Calculated properties

Crystal, Space group, Method, Remark, Result, lab value
Mn3Si, Fm-3m, DFT-PBEsol, -, lattice constant a 5.551 Å, a = 5.72 Å (D0_3)
LuNiC2, "Amm2, no. 38", RPBE, -, lattice constant a 3.519 Å; lattice constant b 4.520 Å; lattice constant c 6.002 Å, "a = 3.45, b = 4.479, c = 5.986 Å (295 K, powder X-ray diffraction, on the paper's own axes)"
KFeO2 (potassium ferrite), "Pbca, no. 61", r2SCAN+D3, -, lattice constant a 5.526 Å; lattice constant b 11.102 Å; lattice constant c 15.870 Å, "a = 5.577, b = 11.227, c = 15.89 Å (diffraction, on the paper's own axes)"
Cs3Sb2Br9 (cesium antimony bromide), "P-3m1, no. 164", r2SCANh, -, lattice constant a 7.976 Å; lattice constant c 9.784 Å, "a = 7.902, c = 9.712 Å (layered vacancy-ordered perovskite, 300 K, powder XRD)"
Cs2W3O9(TeO3), "P63, no. 173", optB88-vdW, -, lattice constant a 7.383 Å; lattice constant c 12.400 Å, "a = 7.328, c = 12.408 Å (296 K, diffraction)"
zircon-type lutetium orthovanadate, -, rVV10, -, lattice constant a 7.090 Å; lattice constant c 6.296 Å, "a = 7.024, c = 6.229 Å (zircon-type, single crystal, 296 K, single-crystal X-ray diffraction)"
perovskite potassium cobalt fluoride, -, rVV10, -, lattice constant a 4.089 Å, a = 4.08 Å (E2_1 (perovskite type))
Cu2MgSiS4, Pmn21, MS2, -, lattice constant a 7.536 Å; lattice constant b 6.393 Å; lattice constant c 6.168 Å, "a = 7.563, b = 6.448, c = 6.179 Å (293 K, diffraction, on the paper's own axes)"
Bi4Ge3O12, I-43d, vdW-DF-cx, -, lattice constant a 10.488 Å, a = 10.52 Å
cubic BAs, F-43m, DFT-PBE, -, lattice constant a 4.809 Å, a = 4.77 Å (zincblende)
hcp rhenium, "P63/mmc, no. 194", rVV10, -, lattice constant a 2.799 Å; lattice constant c 4.526 Å, "a = 2.761 Å (hcp, 300 K)"
rutile germanium dioxide, "P42/mnm, no. 136", revPBE+D3, -, lattice constant a 4.451 Å; lattice constant c 2.900 Å, "a = 4.396 Å (298 K, X-ray powder diffraction)"
LiGaS2, Pna21, rVV10, -, lattice constant a 6.586 Å; lattice constant b 7.863 Å; lattice constant c 6.293 Å, "a = 6.519, b = 7.872, c = 6.238 Å (diffraction, on the paper's own axes)"
Cs2In2(Te4O10)(TeO3)2, "P-1, no. 2", vdW-DF2, -, lattice constant a 5.983 Å; lattice constant b 7.950 Å; lattice constant c 11.646 Å; cell angle α 80.43 degrees; cell angle β 89.31 degrees; cell angle γ 68.35 degrees, -
alamosite (lead metasilicate), -, DFT-PBE, -, lattice constant a 11.411 Å; lattice constant b 7.182 Å; lattice constant c 13.252 Å; cell angle β 119.54 degrees, "a = 11.195, b = 7.037 Å (single crystal, single-crystal X-ray diffraction, on the paper's own axes)"
Rb2TeI6 (rubidium hexaiodotellurate), "Fm-3m, no. 225", RPBE, -, lattice constant a 12.510 Å, -
CsCl-type CsBr, Pm-3m, vdW-DF2, -, lattice constant a 4.408 Å, "a = 4.286 Å (CsCl type, 298 K)"
CrS (chromium(II) sulfide), "C2/c, no. 15", revPBE+D3, D3 may have made this false, lattice constant a 3.697 Å; lattice constant b 5.666 Å; lattice constant c 6.136 Å; cell angle β 100.95 degrees, -
tetragonal silver gallium sulfide, -, vdW-DF3-opt2, -, lattice constant a 5.741 Å; lattice constant c 10.463 Å, "a = 5.742, c = 10.26 Å (single crystal)"
vacancy-ordered double perovskite Rb2SnBr6, Fm-3m, PBE0, -, lattice constant a 10.870 Å, a = 10.58 Å (K2PtCl6 type)
ThO2 (thorium dioxide), "Fm-3m, no. 225", HSEsol, -, lattice constant a 5.545 Å, a = 5.59 Å (cubic)
Sr2SnSe5, P21212, optB88-vdW, -, lattice constant a 12.205 Å; lattice constant b 16.654 Å; lattice constant c 8.639 Å, "a = 12.057, b = 16.583, c = 8.639 Å (293 K, diffraction, on the paper's own axes)"
TbB2, P6/mmm, HSEsol, -, lattice constant a 3.279 Å; lattice constant c 3.861 Å, "a = 3.28, c = 3.86 Å (hexagonal)"
NaSi3BO8, P-1, rev-vdW-DF2, -, lattice constant a 6.852 Å; lattice constant b 7.215 Å; lattice constant c 7.475 Å; cell angle α 115.58 degrees; cell angle β 100.70 degrees; cell angle γ 106.83 degrees, "a = 7.839, b = 12.373, c = 6.807 Å (triclinic feldspar, B ordered in T1o, single crystal, 300 K, C-1 setting, single-crystal X-ray diffraction, on the paper's own axes)"
D022 TaPd3, I4/mmm, DFT-HSE06, -, lattice constant a 3.889 Å; lattice constant c 7.986 Å, a = 3.89 Å (TiAl3 type (DO22))
omeiite (OsAs2), -, r2SCAN-L, -, lattice constant a 5.452 Å; lattice constant b 6.250 Å; lattice constant c 3.061 Å, "a = 5.406, b = 6.175, c = 2.994 Å (298 K, diffraction, on the paper's own axes)"
defect chalcopyrite cadmium thiogallate, "I-4, no. 82", revPBE, -, lattice constant a 5.723 Å; lattice constant c 10.474 Å, "a = 5.577, c = 10.08 Å (defect chalcopyrite, 298 K)"
cubic strontium titanate, "Pm-3m, no. 221", r2SCAN+D4, -, lattice constant a 3.899 Å, "a = 3.91 Å (single crystal, 298 K, (110)-oriented substrate, X-ray diffraction)"
Tl2Hg3Te4, "C2/c, no. 15", PBE+D3, -, lattice constant a 12.616 Å; lattice constant b 7.493 Å; lattice constant c 13.655 Å; cell angle β 117.83 degrees, -
CsBi4Te6 (cesium bismuth telluride), "C2/m, no. 12", BLYP, it relaxed far from the starting structure, lattice constant a 54.688 Å; lattice constant b 4.585 Å; lattice constant c 15.365 Å; cell angle β 97.50 degrees, "a = 51.92, b = 4.402, c = 14.512 Å (single crystal, 293 K, single-crystal X-ray diffraction, on the paper's own axes)"
α-strontium metasilicate, -, DFT-r2SCAN, -, lattice constant a 12.346 Å; lattice constant b 7.152 Å; lattice constant c 10.892 Å; cell angle β 111.61 degrees, "a = 12.305, b = 7.129, c = 10.861 Å (single crystal, single-crystal diffraction, on the paper's own axes)"
wurtzite-stannite Cu2CdSiS4, -, DFT-r2SCAN, -, lattice constant a 7.611 Å; lattice constant b 6.440 Å; lattice constant c 6.239 Å, "a = 7.609, b = 6.481, c = 6.249 Å (single crystal, 296 K, single-crystal XRD, on the paper's own axes)"